Within GW (G0W0 from PBE), Ti2N2O in Cmc21 is found to have a computed band-gap energy of 3.53 eV. Within HSE06, MgFBr in P6_3/mmc (+2.4% uniaxial strain parallel to [1-100]) is found to have a computed band-gap energy of 5.15 eV. Within HSE06@PBE, lutetium silver zinc phosphide (LuAgZnP2) in P3m1 (+1% uniaxial strain parallel to [0001]) is found to have a computed band-gap energy of 1.06 eV. Within GW (G0W0 from PBE), ZrGeO4 in I-4m2 (at 8 gigapascals) is found to have a computed band-gap energy of 5.27 eV. BaCd2PAs in P4mm was studied in BLYP, where its computed band-gap energy equals 0.41 eV. Within rVV10, ordered Ge0.5Sn0.5O in Cmc2_1 is found to have a computed band-gap energy of 1.51 eV. Within PBEsol, an atomically thin sheet of SnSSe is found to have a computed band-gap energy of 0.90 eV. sodium beryllium arsenide (NaBeAs) in F-43m was studied in PBE, where its computed band-gap energy equals 1.62 eV. ordered Ga0.2Al0.8As in Imm2 was studied in HSE06@PBE, where its computed band-gap energy equals 2.07 eV. tin zinc oxide (Sn5ZnO6) in Pmm2 was studied in r2SCAN+D3(BJ), where its computed band-gap energy equals 0.26 eV. TmYAg2 intermetallic in Fm-3m (-0.75% isotropic strain within the (111) plane) was studied in PW91, where its computed band-gap energy equals 0.00 eV. ordered In0.75Al0.25P in Pm was studied in HSE06@PBE, where its computed band-gap energy equals 1.90 eV. Experimentally, In0.75Al0.25P (alloy, P63mc) has a band gap of 2.05 eV (nanostructure, 300 K, cathodoluminescence). Within r2SCAN, potassium manganese sulfide (K2MnS2) in Ibam (in the Rb2MnS2 lattice) is found to have a computed band-gap energy of 1.91 eV. Within HSE06@PBE, Pb2SrCl6 in I4/mmm (on the lattice of Pb2CaCl6) is found to have a computed band-gap energy of 3.95 eV. 19H-SiC (-1.2% isotropic strain within the (0001) plane) was studied in GFN1-xTB (tight binding), where its computed band-gap energy equals 2.27 eV. When unstrained SiC (phase not stated) is measured, the band gap is 3.3 eV. Within HSE06@PBE, Ga2Al2PAs3 in P-4m2 (+0.5% isotropic strain within the (001) plane) is found to have a computed band-gap energy of 1.91 eV. Within PBE, YAl4N5 in R-3m is found to have a computed band-gap energy of 0.40 eV. zirconium tungsten sulfide (ZrWS2) in Pmm2 (-3% uniaxial strain parallel to [010]) was studied in GFN1-xTB (tight binding) (remark: doubtful: it relaxed to a cell whose proportions differ from the given one's by over 8%), where its computed band-gap energy equals 0.00 eV. hexagonal BN (-3% isotropic strain within the (0001) plane) was studied in GW (G0W0 from PBE), where its computed band-gap energy equals 5.44 eV. When unstrained BN (hexagonal, P63/mmc) is measured, the band gap is 6.4 eV (approximate). Within GW (G0W0 from PBE), ordered MoS0.5Te1.5 in P3m1 is found to have a computed band-gap energy of 0.67 eV. HfZrSSe3 in P3m1 (ε_biax = +1.5% in the (0001) plane, all other strains zero) was studied in LDA, where its computed band-gap energy equals 0.34 eV. Within PBE0@PBE, lanthanum tantalum oxide (LaTa3O9) in C2/m is found to have a computed band-gap energy of 4.84 eV. As measured, LaTa3O9 (perovskite) has a band gap of 3.87 eV. ordered Hf0.75Zr0.25S2 in C2/m (ε_biax = +3% in the (100) plane, all other strains zero) was studied in PBE+D3(BJ), where its computed band-gap energy equals 0.96 eV. Within LDA, ordered W0.5Mo0.5S2 in P-6m2 is found to have a computed band-gap energy of 0.73 eV. Measurements on W0.5Mo0.5S2 (alloy, P63/mmc) find a band gap of 1.4 eV (photoluminescence at ambient conditions).